Simulation summary

Task: estimate the optB88-vdW result for Si_Mg (4-fold site) in Mg2Mo3O8 [P6_3mc] (1/4 substitution) (remark: doubtful: this method may have relaxed the cell to another structure than the given one).
Answer: calculated widest DOS gap near the Fermi level E_F 0.563 eV and calculated gap between the highest occupied and lowest unoccupied levels 0.000 eV

Q: What does PBEsol0 give for Sb_Se (next to 5 Ba and 1 Ca) in ordered Ba0.75Ca0.25Se [Cmmm] (1/16 substitution) (remark: doubtful)?
A: The calculated widest DOS gap near the Fermi level E_F is 1.252 eV.

Q: What does HSE give for P substituting for S (next to 1 Bi and 2 Sc) in ScBi2S4Cl [C2/m] (1 in 12)?
A: The calculated widest DOS gap near the Fermi level E_F is 2.121 eV and the calculated gap between the highest occupied and lowest unoccupied levels is 0.000 eV.

Task: estimate the HSE06+D3(BJ) result for ordered GeS0.5Se1.5 [Cm].
Answer: calculated widest DOS gap near the Fermi level E_F 2.121 eV and calculated gap between the highest occupied and lowest unoccupied levels 2.121 eV

Task: estimate the HSE result for RbAg3CdC6N6 [P312].
Answer: calculated widest DOS gap near the Fermi level E_F 3.836 eV and calculated gap between the highest occupied and lowest unoccupied levels 3.836 eV

Q: What does DSH give for YSeF [P6_3/mmc]?
A: The calculated widest DOS gap near the Fermi level E_F is 3.123 eV and the calculated gap between the highest occupied and lowest unoccupied levels is 3.123 eV.

Q: What does N12-SX give for O_i⁰ in HfSn3O8 [Cm] (supercell size: 36 atoms)?
A: The calculated widest DOS gap near the Fermi level E_F is 4.252 eV and the calculated gap between the highest occupied and lowest unoccupied levels is 4.252 eV.

Task: estimate the M06-SX result for Ru substituting for Si in Si2CN4 [Aea2] (1 in 8).
Answer: calculated widest DOS gap near the Fermi level E_F 2.545 eV and calculated gap between the highest occupied and lowest unoccupied levels 2.545 eV

Task: estimate the HSE result for Li4Ti5O12 [C2/c].
Answer: calculated widest DOS gap near the Fermi level E_F 4.431 eV and calculated gap between the highest occupied and lowest unoccupied levels 4.431 eV
Measurements on Li4Ti5O12 (alloy, Fd-3m) find a band gap of 3.14 eV (film, 295 K, spectroscopic ellipsometry).

Task: estimate the HSE result for Pb_In in ordered In0.25Ga0.75As [P3m1] (1/4 substitution).
Answer: calculated widest DOS gap near the Fermi level E_F 0.297 eV and calculated gap between the highest occupied and lowest unoccupied levels 0.000 eV
In experiments on In0.25Ga0.75As (alloy, F-43m), the band gap is 1.18 eV (film, strained on GaAs, optical measurement).

Task: estimate the HSE result for Ir_As in Ag3AsS4 [Pmn2_1] (1/4 substitution).
Answer: calculated widest DOS gap near the Fermi level E_F 1.327 eV and calculated gap between the highest occupied and lowest unoccupied levels 1.327 eV

Task: estimate the HSE result for Ga_Al in AgAlSSe [I2_12_12_1] (1/8 substitution).
Answer: calculated widest DOS gap near the Fermi level E_F 2.591 eV and calculated gap between the highest occupied and lowest unoccupied levels 2.591 eV